Simulation summary

* Mg$_3$RuO$_5$ in Cmme: r²SCAN+U volume 10.6 A^3/atom
* Be$_3$WN$_4$ in Pmc2$_1$: r²SCAN calculated band gap 0.58 eV
* Ti$_3$Ta$_2$N$_4$ in C2: r²SCAN density 9.63 g cm⁻³, decomposition energy (negative if stable) 52 meV/atom, crystal binding energy relative to isolated atoms 7.05 eV atom⁻¹, Fermi-level density of states 0.45 per eV per atom
* Co$_3$Ni$_4$Pt in Amm2: r²SCAN E$_f$ -0.02 eV atom⁻¹
* CrIrSi$_2$ in P2$_1$/c: r²SCAN largest local moment 1.83 μB, energy by which FM order is favored over the best competing order -45 meV per magnetic atom
* hafnium monophosphide (HfP) in Fm$\bar{3}$m: r²SCAN+rVV10 E$_f$ -1.38 eV atom⁻¹
* LiMoO$_3$ in Cc: r²SCAN+U density 4.90 g cm⁻³, decomposition energy (negative if stable) 91 meV/atom
* LiY4Co3C4 in Fmmm, double counting: fixed, bands: r2scan, kelvin: 600: r²SCAN+DMFT at 600 K with a fixed double counting proportion of states on the magnetic ions at the poorer edge of the DMFT band gap, defined as 0 if the gap is absent or set by a broad band 0.00 %
* Cu$_2$RuS$_3$ in Pca2$_1$: r²SCAN+rVV10 E$_f$ -0.35 eV atom⁻¹
* TiGeMoO$_6$ in Pc: r²SCAN+U (remark: the magnetic order is undecided) net magnetization 0.22 μB per atom
* Li$_4$NbO$_5$ in P1: HSE06 calculated band gap 4.45 eV
* α-copper divanadate: r²SCAN+U density 4.03 g cm⁻³, decomposition energy (negative if stable) 7 meV/atom; vs measured: density 3.969 g/cm³ (α, single crystal, measured density)
* B-V2O5 in C2/c: r²SCAN+U calculated band gap 1.69 eV; vs measured: V2O5 (Pmmn): band gap 2.34 eV
* Ca4P2Te in I-42d, (100) surface: r²SCAN (remark: may be polar) specific surface energy 0.90 J m⁻²
* Zn4MnO5 in R3m: r²SCAN+U net magnetization 0.00 μB per atom
* antiperovskite rubidium auride oxide: r²SCAN volume 33.5 A^3/atom; vs measured: volume 33.29 Å³/atom (diffraction)